Q: What does DFT-r2SCAN give for Y incorporated on the Ca sublattice (Y_Ca) (site 1 of 2) in Ca2WMoO8 (calcium tungsten molybdenum oxide) (space group C2) (1-in-4 replacement)?
A: The total spin moment per cell is 1 μB and the maximum local spin moment is 0.368 μB.

Task: estimate the DFT-PBE result for a neutral missing Si atom (v_Si) (site 2 of 2) in CSi5N8 (space group I-4) (56-atom cell, μi = μi(pure element)) (remark: doubtful: it includes the strain energy of another functional's geometry).
Answer: E_form 9.42 eV

Task: estimate the r2SCAN+rVV10 result for Bi incorporated on the W sublattice (Bi_W) (next to 3 S and 3 Se) in W2SSe3 (space group P3m1) (1-in-8 replacement).
Answer: total spin moment per cell 0.998 μB and maximum local spin moment 0.222 μB

Q: What does DFT (LDA) give for a (11-20)-oriented surface of CdScInO4 (cadmium scandium indium oxide) (space group R3m) (8.7 Å thin film)?
A: The calculated band-gap energy is 1.36 eV.

Q: What does DFT-r2SCAN give for wurtzite indium phosphide (space group P6_3mc)?
A: The length of lattice vector a is 4.168 angstrom, the lattice parameter c is 6.843 angstrom, the ρ is 4.704 g/cm3, the mean nearest-neighbor separation is 2.555 angstrom and the shortest interatomic distance d_min is 2.555 angstrom.
When InP (P63mc) is measured, a = 4.142, c = 6.801 Å (nanostructure, X-ray diffraction). When InP (sphalerite, F-43m) is measured, the density is 4791 kg/m³.

Task: estimate the SevenNet-0 (machine-learned potential) result for a neutral Ta-on-W antisite (site 1 of 3) in TaW3Se8 (space group Pmm2) (24-atom cell, from the pure elements) (remark: doubtful: it includes the strain energy of another functional's geometry).
Answer: E_form -0.36 eV

Q: What does PET-OMat-S (machine-learned potential) give for a two-dimensional structure of BiSbSTe2 (space group R3m) (number of layers: 1) (remark: doubtful: it includes the strain energy of another functional's geometry)?
A: The enthalpy of formation is -0.18 eV per atom.

Task: estimate the MACE-MPA-0 (machine-learned potential) result for PbSbAsO6 (11-20) (space group P312) (10.3 Å thin film).
Answer: surface formation energy 0.70 J/m²

Task: estimate the DFT-PBE result for Cu3Au-type PdCu3 (111) (6.4 Å thin film) (remark: doubtful).
Answer: average DOS within approximately ±0.2 eV of the Fermi level 0.284 states/eV per atom

Q: What does PBE+D4 give for InGaNSb (11-20) (space group P3m1) (3.9 Å thin film)?
A: The ionization energy is 4.91 eV.

Task: estimate the DFT (LDA) result for lithium (001) (space group Fm-3m) (15.1 Å thin film) (remark: doubtful: it includes the strain energy of another functional's geometry).
Answer: surface formation energy 0.59 J/m²

Q: What does DFT (LDA) give for Si3Ge2Sn (space group P3m1) (remark: doubtful)?
A: The average DOS within approximately ±0.2 eV of the Fermi level is 0.064 states/eV per atom.

Q: What does PBE+D3(BJ) give for Hg2SeTe (11-20) (space group P3m1) (4.4 Å thin film)?
A: The calculated Eg^dir is 1.617 eV.

Q: What does DFT-PBE give for a neutral Si vacancy in β-Si3N4 (space group P63/m) (28-atom cell)?
A: The total spin moment per cell is 3.986 μB.

Task: estimate the r2SCAN+rVV10 result for SrPbNb2O6 (strontium lead niobium oxide) (space group Fm-3m).
Answer: enthalpy of formation -2.69 eV per atom

Q: What does AM05 give for intermetallic HfZr (space group P-6m2)?
A: The cell volume per atom is 22.1 Å^3/atom.

Task: estimate the DFT-PBEsol result for N incorporated on the O sublattice (N_O) (site 3 of 5) in Ba2SrTi3O9 (barium strontium titanium oxide) (space group Amm2) (5.56% N doping).
Answer: total spin moment per cell 0.999 μB and maximum local spin moment 0.468 μB

Q: What does DFT-PBE give for a two-dimensional structure of Bi3SbSeSTe4 (remark: doubtful)?
A: The CBM depth below vacuum is 4.10 eV.

Q: What does DFT-PBE give for Mg4ZnO5 (space group Immm)?
A: The length of lattice vector a is 3.019 angstrom, the b-axis length is 4.263 angstrom, the lattice parameter c is 15.08 angstrom, the ρ is 4.151 g/cm3, the mean nearest-neighbor separation is 2.122 angstrom and the mean bond length at the Zn site for 6-fold coordination is 2.156 angstrom.

Q: What does PBE+D3(BJ) give for WMoSe2S2 (space group P3m1)?
A: The length of lattice vector a is 3.214 angstrom and the lattice parameter c is 12.44 angstrom.

Task: estimate the HSE06@PBE result for a (11-20)-oriented surface of Li2ZrMoO6 (lithium zirconium molybdenum oxide) (space group R-3) (5.1 Å thin film).
Answer: calculated band-gap energy 5.33 eV

Task: estimate the DFT-PBEsol result for alpha-TiNBr (space group Pmmn).
Answer: calculated Eg^dir 0.539 eV

Task: estimate the DFT-PBE result for a (100)-oriented surface of MgZnHgTe3 (magnesium zinc mercury telluride) (space group Imm2) (11.2 Å thin film).
Answer: CBM depth below vacuum 3.63 eV

Q: What does DFT-PBE give for a film, in (110) orientation, of intermetallic RuNiAl2 (roughly 10 Å in thickness, outermost Al sites occupied by Cu)?
A: The net magnetization is 0.00 μB/atom.

Task: estimate the PBEsol+D3(BJ) result for GeSiO4 (100) (space group P-42_1m) (8.7 Å thin film) (remark: doubtful: it includes the strain energy of another functional's geometry).
Answer: surface formation energy 1.54 J/m²

Q: What does PBE+D3(BJ) give for PbSb2O6-type calcium metaantimonate (11-20) (5.3 Å thin film)?
A: The CBM depth below vacuum is 4.27 eV.

Task: estimate the DFT-PBE result for a film, in (0001) orientation, of lead (thickness: approx. 15 Å).
Answer: calculated band-gap energy 0.00 eV

Task: estimate the DFT-PBE result for Ge incorporated on the Al sublattice (Ge_Al) (next to 8 Al, 2 Nb and 2 Ta) in intermetallic TaNbAl6 (space group C2/m) (5.56% Ge doping).
Answer: average DOS within approximately ±0.4 eV of the Fermi level 0.226 states/eV per atom

Q: What does optB86b-vdW give for lead fluoride (001) (space group P4_12_12) (6.0 Å thin film)?
A: The CBM depth below vacuum is 2.04 eV.

Task: estimate the DFT-PBE result for a film, in (110) orientation, of indium nitride (thickness: approx. 11 Å).
Answer: CBM depth below vacuum 4.78 eV

Q: What does PW91 give for P incorporated on the Se sublattice (P_Se) in a sheet of HfSeTe (25% P-doped, at an in-plane biaxial strain of +2.4%)?
A: The electron work function is 5.64 eV.

Task: estimate the DFT-PBEsol result for β-tin-type indium antimonide (100) (11.6 Å thin film).
Answer: surface formation energy 0.33 J/m²